First-principles data

Calculations on rhombohedral Cd$_{3}$GeI$_{8}$ (R-3m, No. 166) (-0.5% equibiaxial strain in (0001)) with rVV10 (remark: without LO-TO splitting) yield a highest optical phonon frequency at Γ of 144 cm-1.

With rVV10, we obtain for 4H-SnS2 (P63mc) (+0.75% shear strain between [1-100] and [11-20]) a strain-induced change in total energy of 0.171 meV per atom and a shear stress of 0.309 GPa.

Calculations on monoclinic BaIn$_{2}$TeSe$_{3}$ (C2, No. 5) (-3% equibiaxial strain in (100)) with GGA-PBEsol yield a strain-induced change in total energy of 9.549 meV per atom and a mean in-plane stress (negative in compression) of -1.704 GPa.

Calculations on VZn2Ga (P4/mmm) with HSE06 (remark: without LO-TO splitting) yield a highest optical phonon frequency at Γ of 270 cm-1.

Calculations on α-rhombohedral elemental boron (+1.2% equibiaxial strain in (0001)) with r²SCAN yield a strain-induced change in total energy of 3.584 meV per atom and a mean in-plane stress (negative in compression) of 6.422 GPa.

Calculations on tetragonal MgZr$_{2}$Rh (P4mm, No. 99) (at 3 gigapascals) with r²SCAN yield an atomic volume of 19 Å³/atom.

With HSE06, we obtain for tetragonal ZrVRu$_{2}$ (P4/mmm, No. 123) an atomic volume of 15 Å³/atom.

With SevenNet-l3i5 (machine-learned potential), we obtain for trigonal strontium zincate (P3$_{1}$21, No. 152) an enthalpy of formation of -2.1 eV atom⁻¹.

With PET-OMat-S (machine-learned potential), we obtain for hexagonal LaIr$_{3}$Ni$_{2}$ (P6/mmm, No. 191) an elastic constant C$_{44}$ of 82.55 GPa, a ν$_{H}$ of 0.321, a longitudinal wave speed c$_{L}$ in a polycrystal of 4.645 km s⁻¹, a polycrystalline transverse sound velocity of 2.386 km s⁻¹ and a Debye temperature from elastic constants of 312.3 K.

With SCAN, we obtain for TaNb3C2N2 (P-6m2) (remark: doubtful: it includes the strain energy of another functional's geometry) an enthalpy of formation of -0.9 eV atom⁻¹.

With r²SCAN, we obtain for orthorhombic Ga$_{2}$SSe$_{2}$ (Imm2, No. 44) a unit cell dimension a of 3.835 Å, a cell parameter along the b axis of 11.39 Å, a unit cell dimension c of 5.552 Å and a mass density of 4.510 g/cm³.

Calculations on tetragonal silver bismuth tungstate (I-4, No. 82) with LDA yield an electron effective mass of 1.23 m_0.

Calculations on hexagonal Y$_{3}$IrZn$_{2}$Al$_{3}$ (P-62m, No. 189) with r²SCAN yield a ρ(300 K) of 56 uOhm cm.

Calculations on monoclinic Rb$_{2}$H$_{2}$SSe (Pm, No. 6) with GGA-PBEsol yield a lowest ω$_{opt}$(Γ) (< 0 if imaginary) of 27.09 cm-1, a ⟨ε$_{∞}$⟩ of 3.052 and a long-wavelength refractive index n$_{∞}$ averaged over polarisation directions of 1.747.

With PBEsol+DMFT, we obtain for tetragonal LaMn$_{2}$Si$_{2}$ (I4/mmm, No. 139) a largest persistent d-electron local moment in the paramagnet of 2.319 Bohr magnetons and a maximum short-time (τ = 0) d-shell moment of 2.862 Bohr magnetons.

With PBE0, we obtain for rhombohedral zirconium(IV) sulfide (R-3m, No. 166) a calculated smallest direct gap of 3.100 eV.

Calculations on orthorhombic ScNi$_{4}$Pb (Cmmm, No. 65) with HSE03 yield an atomic volume of 15 Å³/atom.

With r²SCAN, we obtain for tetragonal Zr$_{2}$PtNiGe$_{2}$ (P-4m2, No. 115) an electron effective mass of 0.76 m_0.

With LDA, we obtain for YSc3GaN5 (R3m) (remark: doubtful: it includes the strain energy of another functional's geometry) an enthalpy of formation of -1.8 eV atom⁻¹.

Calculations on trigonal Ca$_{3}$SSe$_{2}$ (P-3m1, No. 164) with GGA-PBEsol yield an enthalpy of formation of -2.1 eV atom⁻¹.

Calculations on MnAl (Pm-3m) with HSE06 yield a net spin moment of 1.8 μ_B/atom.

Calculations on monoclinic MgNbVO$_{2}$F$_{8}$ (Cm, No. 8) (under uniaxial strain of +3.6% in the [100] direction, other dimensions fixed) with DD-PBE0 yield a calculated smallest direct gap of 7.738 eV.

Calculations on CsISO2 (Cm) with HSE06 yield a calculated electronic band gap of 4.0 eV.

Calculations on rhombohedral Hf$_{2}$GaC (R-3m, No. 166) (-1.5% axial strain in the [11-20] direction) with GGA-PBEsol yield a N(E) within ~0.2 eV of E$_{F}$ of 0.282 states/eV per atom, a mean Fermi speed of 6.186 10⁵ m/s, a strain-induced change in total energy of 2.924 meV per atom and an axial stress under uniaxial loading (tensile positive) of -4.009 GPa.

Calculations on W3Mo2Ru (P4/mmm) with HSE06 yield a N(E) within ~0.2 eV of E$_{F}$ of 0.639 states/eV per atom.

As measured, Sr2GaTaO6 (I4/m) has a volume of 12.27 Å³/atom (298 K, diffraction). With PET-OMAD-S (machine-learned potential), we obtain for Sr2GaTaO6 (I4/m) an atomic volume of 12 Å³/atom.

With HSE06, we obtain for hexagonal CuAg$_{4}$In$_{3}$ (P-6m2, No. 187) an enthalpy of formation of 0.1 eV atom⁻¹.

With HSEsol, we obtain for trigonal NbWSSe$_{3}$ (P3m1, No. 156) (-1.6% equibiaxial strain in (0001)) a N(E) within ~0.2 eV of E$_{F}$ of 0.398 states/eV per atom.

Calculations on tetragonal IrRh$_{2}$Pt (I-4m2, No. 119) with HSE06 yield a calculated electronic band gap of 0.0 eV.

With PET-OMAD-S (machine-learned potential), we obtain for rhombohedral AlBAsSb (R3m, No. 160) (remark: without LO-TO splitting) a highest optical phonon frequency at Γ of 541 cm-1.

With r²SCAN, we obtain for GaAl3N3P (Cm) (+3% biaxial strain in the (010) plane) a unit cell dimension a of 12.54 Å, a cell parameter along the b axis of 3.252 Å, a unit cell dimension c of 5.910 Å, a mass density of 3.464 g/cm³, an average nearest-neighbor distance of 1.980 Å and a min. P–1NN distance of 2.234 Å.

Calculations on hexagonal ZrNb$_{2}$N$_{3}$ (P-6m2, No. 187) with GGA-PBEsol yield an enthalpy of formation of -1.5 eV atom⁻¹.